First-principles data

Task: estimate the PBEsol result for orthorhombic Ga1 In5 Y6 [No. 65].
Answer: θD from the mean sound velocity 223.3 K

Q: What does LDA give for CuGePSe [R3m]?
A: The mean density of states in a window of roughly ±0.4 eV centred on EF is 0.219 states/eV per atom.

Q: What does PET-OMat-S (machine-learned potential) give for tetragonal Ag1 Au3 In5 [No. 119]?
A: The ΔHf is -0.21 eV per atom.

Q: What does vdW-DF3-opt2 give for a (110)-oriented surface of orthorhombic Ge2 La1 Ni1 [No. 62] (9.0 Å film)?
A: The mean density of states in a window of roughly ±0.2 eV centred on EF is 0.560 states/eV per atom.

Q: What does OFR2 give for Sc substituting for Zr in C15 ZrMo2 [Fd-3m] (1 in 8) (remark: doubtful: it includes the strain energy of another functional's geometry)?
A: The ΔE_sub is 0.37 eV.

Task: estimate the r2SCAN+D3(BJ) result for Bi substituting for Se (site 2 of 5) in Pt5SSe5Te4 [P3m1] (1 in 15).
Answer: mean density of states in a window of roughly ±0.4 eV centred on EF 0.286 states/eV per atom

Q: What does HSE06 give for monoclinic La8 P4 Se3 [No. 12]?
A: The theoretical electronic band gap is 0.00 eV.

Task: estimate the HSE06 result for a (100)-oriented surface of orthorhombic N4 Nb2 V1 Zr1 [No. 44] (4.5 Å film).
Answer: theoretical electronic band gap 0.00 eV

Task: estimate the HSE06 result for a (110)-oriented surface of orthorhombic Ag2 Br1 Cl1 [No. 42] (8.1 Å film).
Answer: theoretical electronic band gap 3.48 eV

Q: What does mBEEF give for a (100)-oriented surface of tetragonal As1 Ca1 H1 Mn1 [No. 129] (3.8 Å film)?
A: The theoretical electronic band gap is 0.00 eV.

Task: estimate the r2SCAN result for rhombohedral Au4 Ba3 [No. 148].
Answer: lattice constant a 15.01 Å and cell parameter along the c axis 6.606 Å

Q: What does PBEsol give for a (101̄0)-oriented surface of trigonal F3 Pd1 [No. 150] (10.9 Å film)?
A: The γ_surf is 0.34 J/m².

Task: estimate the PBEsol result for rhombohedral Lu1 Po2 Tl1 [No. 166].
Answer: B0 35 GPa

Task: estimate the r2SCAN+rVV10 result for a (100)-oriented surface of tetragonal B2 Ca1 Co2 N1 [No. 139] (3.4 Å film).
Answer: mean density of states in a window of roughly ±0.2 eV centred on EF 0.467 states/eV per atom, spin polarization around the Fermi energy -6.69 % and largest single-site spin moment (m_max) 1.326 μB

Task: estimate the HSE06 result for Cr substituting for Si in Ag2ZnSiO4 [Pc] (1 in 4).
Answer: theoretical energy gap between occupied and unoccupied states 1.571 eV, net spin magnetisation per cell 2 μB and largest single-site spin moment (m_max) 1.649 μB

Q: What does r2SCAN give for rhombohedral Na1 O6 Sr3 Ta1 [No. 167]?
A: The lattice constant a is 9.789 Å and the cell parameter along the c axis is 11.58 Å.
In experiments on it, a = 9.787, c = 11.611 Å (single crystal, single-crystal X-ray diffraction).

Task: estimate the SevenNet-0 (machine-learned potential) result for a neutral vacancy on the nitrogen sublattice (site 3 of 5) in trigonal Mo3 N5 Ta1 W1 [No. 156] (40-atom cell, from the pure elements).
Answer: ΔEf 2.10 eV

Task: estimate the PBEsol result for β-MoGe₂ [No. 139].
Answer: mean density of states in a window of roughly ±0.4 eV centred on EF 0.253 states/eV per atom

Task: estimate the HSE06 result for a (101)-oriented surface of tetragonal B2 Co1 Cr2 [No. 127] (7.8 Å film).
Answer: work function Φ 4.04 eV

Q: What does mBJ give for a neutral sulfur-on-tellurium antisite defect in rhombohedral S1 Te1 Zn2 [No. 160] (28-atom cell)?
A: The theoretical largest energy gap near the Fermi level is 1.889 eV and the theoretical energy gap between occupied and unoccupied states is 1.889 eV.
In experiments on undoped ZnS0.5Te0.5 (alloy), the band gap is 2.36 eV.

Task: estimate the r2SCAN result for a (100)-oriented surface of orthorhombic Al5 Au1 La1 Pt1 [No. 44] (8.3 Å film) (remark: doubtful).
Answer: mean density of states in a window of roughly ±0.2 eV centred on EF 0.395 states/eV per atom

Task: estimate the HSE06 result for RhNi3 [Pmmn] (remark: doubtful: it includes the strain energy of another functional's geometry).
Answer: ΔHf -0.07 eV per atom

Q: What does PBEsol+D3 give for a (100)-oriented surface of tetragonal Al2 Ga1 In2 Sb5 [No. 119] (6.7 Å film) (remark: doubtful: it includes the strain energy of another functional's geometry)?
A: The γ_surf is 0.72 J/m².

Task: estimate the LDA+SOC result for V2Se [P4/nmm].
Answer: mean density of states in a window of roughly ±0.2 eV centred on EF 0.849 states/eV per atom

Task: estimate the r2SCAN result for Ga8N2As3PSb2 [C2].
Answer: harmonic mean of the directional hole effective masses 0.183 m_0 and excess enthalpy over a mechanical mixture of I4̄2m Ga₄NAs₂Sb and I4̄2m Ga₄NP₂Sb 1.162 meV per atom

Q: What does HISS give for a (010)-oriented surface of monoclinic Hg1 S1 Se2 Zn2 [No. 8] (6.0 Å film)?
A: The theoretical electronic band gap is 2.81 eV.

Q: What does LAK give for a tin-for-zinc substitution (site 3 of 4) in rhombohedral Mg3 Rh1 Zn8 [No. 160] (12.5% Sn) (remark: doubtful)?
A: The mean density of states in a window of roughly ±0.4 eV centred on EF is 0.278 states/eV per atom.

Q: What does PET-OMat-S (machine-learned potential) give for Mn2Fe3Al4 [P-3m1]?
A: The Voigt–Reuss–Hill shear modulus is 38.37 GPa, the Hill Young's modulus EH is 103.4 GPa, the elastic constant C11 is 233.5 GPa, the elastic constant C12 is 82.20 GPa, the elastic constant C13 is 35.34 GPa and the elastic constant C33 is 245.4 GPa.

Q: What does PET-OMAD-S (machine-learned potential) give for neutral interstitial phosphorus in tetragonal La2 P2 Pd5 [No. 123] (36-atom cell, from the pure elements)?
A: The ΔEf is -0.89 eV.

Q: What does PBEsol give for a (110)-oriented surface of orthorhombic Co1 P1 S1 [No. 31] (13.3 Å film)?
A: The work function Φ is 4.98 eV.

Task: estimate the revTPSS result for a neutral vacancy on the germanium sublattice in cristobalite-type GeO₂ [No. 92] (24-atom cell).
Answer: net spin magnetisation per cell 4 μB and largest single-site spin moment (m_max) 0.806 μB

Task: estimate the rVV10 result for a bromine-for-selenium substitution in trigonal Hf1 S4 Se2 Zr2 [No. 164] (1 in 8) (remark: doubtful).
Answer: net spin magnetisation per cell 0.145 μB and largest single-site spin moment (m_max) 0.020 μB